Simulation summary

| Crystal | Symmetry | System | Functional | Result | expt. |
|---|---|---|---|---|---|
| TlSe-type TlInSe₂ | - | - | PBEsol | a-axis length 7.975 Å; c-axis length 6.809 Å | a = 8.075 Å |
| C11b NbSi₂ | - | Mo dopant on a Nb site, 1 of 9 replaced | PBEsol | a-axis length 3.248 Å; c-axis length 8.150 Å; mean distance between the dopant and its 10 nearest neighbours 2.655 Å; ΔV_atom/V_atom -0.930 % | - |
| LaCu2Sn2 | P4/nmm | Sb substituting for Sn (5-fold site), 25% Sb | r2SCAN | a-axis length 4.492 Å; c-axis length 10.65 Å; mean distance between the dopant and its 5 nearest neighbours 2.617 Å; ΔV_atom/V_atom 0.058 % | - |
| TiMo3CN3 | P3m1 | O substituting for C, 1 in 4 | PBEsol | a-axis length 2.849 Å; c-axis length 11.19 Å; mean distance between the dopant and its 6 nearest neighbours 2.211 Å; ΔV_atom/V_atom 0.010 % | - |
| alpha-GeTe | No. 160 | Br dopant on a Te site, +1.6% biaxial strain in the (0001) plane, 1/16 doping | PBEsol | a-axis length 4.230 Å; c-axis length 10.18 Å; mean distance between the dopant and its 6 nearest neighbours 3.056 Å; ΔV_atom/V_atom -1.556 % | - |
| Ge₃Si₁₁ | No. 44 | B dopant on a Si site (site 4 of 11), doped with 4.55% boron | PBEsol | a-axis length 3.832 Å; length of lattice vector b 3.836 Å; c-axis length 37.90 Å; mean distance between the dopant and its 4 nearest neighbours 2.071 Å; ΔV_atom/V_atom -3.224 % | - |
| InGaAl₂O₆ | No. 8 | - | PBE | a-axis length 12.49 Å; length of lattice vector b 3.095 Å; c-axis length 5.943 Å | - |
| SnGe₂O₆ | No. 5 | - | r2SCAN | a-axis length 9.161 Å; length of lattice vector b 4.939 Å; c-axis length 5.852 Å | - |